First-principles data

Ruddlesden–Popper Ti2Sr3O7 in I4/mmm by PBEsol -> calculated min. direct gap 2.156 eV
strontium aluminum titanium oxide SrAl2TiO6 in P4/mmm, cell parameters taken from SrAl2ZrO6 by PBE -> effective mass of electrons 0.96 m₀
cubic niobium mononitride by r2SCAN -> volume 10.7 Å^3/atom [experiment: volume 10.47 Å³/atom (diffraction)]
ZrNbTaHfO8 in Cmm2 by PET-OMat-S (machine-learned potential) -> lowest optical-branch frequency at the BZ center (negative for an imaginary mode) 72.83 cm⁻¹